DFT results

formula	space group	case	theory	result	expt.
AlCuMg	Cmcm, No. 63	-	r2SCAN	cell parameter a 4.056 Å; lattice constant b 9.446 Å; unit-cell edge length c 5.088 Å; calculated density 3.913 g/cm3; mean nearest-neighbour distance 2.562 Å	-
4H-GaSe	-	-1% uniaxial strain along [1-100]	r2SCAN+D3(BJ)	cell parameter a 3.729 Å; unit-cell edge length c 32.25 Å; calculated density 5.054 g/cm3; mean nearest-neighbour distance 2.438 Å; minimum first-shell coordination distance d_min of Se 2.447 Å; largest Se–ligand distance in the first coordination shell 2.454 Å	unstrained GaSe (hexagonal, layered): density = 5.03 g/cm³; unstrained GaSe (δ, P63mc): a = 3.755, c = 31.99 Å (single crystal, X-ray diffraction)
beta-cristobalite SiO₂	I4̄2d, No. 122	+2% uniaxial strain along [110]	r2SCAN	cell parameter a 5.025 Å; unit-cell edge length c 7.296 Å; calculated density 2.167 g/cm3; mean nearest-neighbour distance 1.612 Å; minimum first-shell coordination distance d_min of Si 1.612 Å; largest Si–ligand distance in the first coordination shell 1.613 Å	unstrained SiO2 (amorphous, fused quartz fiber): density = 2.2 g/cm³; unstrained SiO2 (β-cristobalite, I-42d): a = 5.07, c = 7.17 Å
Mg4ZnS2Se3	Imm2	+0.75% biaxial strain in the (001) plane	r2SCAN	cell parameter a 4.115 Å; lattice constant b 20.59 Å; unit-cell edge length c 5.711 Å; calculated density 3.182 g/cm3; mean nearest-neighbour distance 2.455 Å; minimum first-shell coordination distance d_min of Se 2.483 Å	-
wurtzite BeTe	P6₃mc, No. 186	-	r2SCAN	cell parameter a 3.989 Å; unit-cell edge length c 6.590 Å; calculated density 4.996 g/cm3; mean nearest-neighbour distance 2.449 Å; minimum first-shell coordination distance d_min of Be 2.449 Å; largest Be–ligand distance in the first coordination shell 2.461 Å	BeTe (zincblende, F-43m): density = 5.09 g/cm³ (calculated density)
C49-TiSi₂	-	-	r2SCAN	cell parameter a 3.528 Å; lattice constant b 13.51 Å; unit-cell edge length c 3.564 Å; calculated density 4.066 g/cm3; mean nearest-neighbour distance 2.489 Å; minimum first-shell coordination distance d_min of Si 2.380 Å	density = 3.85 g/cm³ (C49, X-ray); TiSi2 (Cmcm): a = 3.55, b = 13.49, c = 3.55 Å (film, X-ray diffraction, on the paper's own axes)
TiClI₃	P6₃mc, No. 186	at 3 GPa	HSE06+D3	cell parameter a 7.906 Å; unit-cell edge length c 6.300 Å; calculated density 4.519 g/cm3; mean nearest-neighbour distance 2.365 Å; minimum first-shell coordination distance d_min of Cl 2.162 Å; largest Cl–ligand distance in the first coordination shell 2.162 Å	-
GaLa₂Ge₃	C2, No. 5	-	r2SCAN	cell parameter a 6.304 Å; lattice constant b 14.37 Å; unit-cell edge length c 4.381 Å; calculated density 6.580 g/cm3; mean nearest-neighbour distance 2.692 Å; average distance from Ge to its 3 nearest neighbors 2.493 Å	-